{"formula": "Cu4Zn2ZrGeS8", "sg": "Amm2", "xc": "DFT (PBE)", "cell volume per atom [Å^3/atom]": 20}
{"formula": "germanium", "measured": "volume = 22.63 Å³/atom (298 K, diffraction)", "xc": "PET-OMat-S (machine-learned potential)", "cell volume per atom [Å^3/atom]": 24}
{"formula": "PbCdTe2", "sg": "R3m", "xc": "DFT-LDA", "cell volume per atom [Å^3/atom]": 35}
{"formula": "La3NbO7", "sg": "Cmcm", "measured": "volume = 15.01 Å³/atom (diffraction)", "xc": "SevenNet-0 (machine-learned potential)", "cell volume per atom [Å^3/atom]": 15}
{"formula": "ordered SnSe₀.₅Te₀.₂₅S₀.₂₅", "sg": "C2/m, no. 12", "xc": "PET-OMat-S (machine-learned potential)", "cell volume per atom [Å^3/atom]": 28}
{"formula": "ordered In₀.₂Ga₀.₈As₀.₈Sb₀.₂", "sg": "R3m, no. 160", "xc": "PET-OMat-S+D3(BJ) (machine-learned potential)", "cell volume per atom [Å^3/atom]": 25}
{"formula": "GeSi5C2", "sg": "R3m", "xc": "DFT (PBEsol)", "cell volume per atom [Å^3/atom]": 14}
{"formula": "ordered Hf₀.₂₅Ti₀.₇₅Si", "sg": "Pmmm, no. 47", "xc": "DFT (PBEsol)", "cell volume per atom [Å^3/atom]": 15}
{"formula": "Ta2GeSi3", "sg": "Amm2", "xc": "DFT (PBEsol)", "cell volume per atom [Å^3/atom]": 15}
{"formula": "CdZnAlGa3O8", "sg": "R3m", "xc": "DFT (PBEsol)", "cell volume per atom [Å^3/atom]": 11}
{"formula": "InMgBa₂Si₂", "sg": "Pmm2, no. 25", "xc": "DFT (r2SCAN)", "cell volume per atom [Å^3/atom]": 31}
{"formula": "ordered Hf₀.₅Ti₀.₅Ge₀.₅Si₁.₅", "sg": "C2, no. 5", "xc": "DFT-LDA", "cell volume per atom [Å^3/atom]": 15}
{"formula": "rock-salt MgSe", "sg": "Fm-3m", "xc": "PET-OMAD-S (machine-learned potential)", "cell volume per atom [Å^3/atom]": 20}
{"formula": "ordered Mg₀.₇₅Zn₀.₂₅O", "sg": "Pm3̄m, no. 221", "xc": "rigid-ion Morse (force field)", "cell volume per atom [Å^3/atom]": 9}
{"formula": "VNbLi₂F₆", "sg": "R3, no. 146", "xc": "DFT (PBEsol)", "remark": "doubtful", "cell volume per atom [Å^3/atom]": 10}
{"formula": "niobium", "measured": "volume = 18.56 Å³/atom (diffraction)", "xc": "PET-MAD-S 1.6 (machine-learned potential)", "cell volume per atom [Å^3/atom]": 18}
{"formula": "AlGaO3", "sg": "R3c", "xc": "DFT (r2SCAN)", "cell volume per atom [Å^3/atom]": 9}
{"formula": "Si2GeC", "sg": "P-4m2", "xc": "DFT (PBE)", "cell volume per atom [Å^3/atom]": 15}
{"formula": "niobium monocarbide", "sg": "P6̄m2, no. 187", "measured": "NbC (Fm-3m): volume = 11.16 Å³/atom (diffraction)", "xc": "AM05", "cell volume per atom [Å^3/atom]": 11}
{"formula": "FeMnNi₂", "sg": "P4/mmm, no. 123", "xc": "MEAM (force field)", "remark": "doubtful: it relaxed to a cell whose proportions differ from the given one's by over 8%", "cell volume per atom [Å^3/atom]": 12}
{"formula": "Ta3NbP4", "sg": "C2", "xc": "DFT (PBEsol)", "cell volume per atom [Å^3/atom]": 15}
{"formula": "ordered Ga₀.₂Al₀.₈As", "sg": "I4̄, no. 82", "xc": "SevenNet-l3i5+D3(BJ) (machine-learned potential)", "cell volume per atom [Å^3/atom]": 23}
{"formula": "WMnSi₂", "sg": "Amm2, no. 38", "xc": "PET-OMat-S (machine-learned potential)", "cell volume per atom [Å^3/atom]": 13}
{"formula": "ordered Sc₀.₂₅Ga₀.₅Al₀.₂₅N", "sg": "P3m1, no. 156", "xc": "MACE-MPA-0 (machine-learned potential)", "cell volume per atom [Å^3/atom]": 12}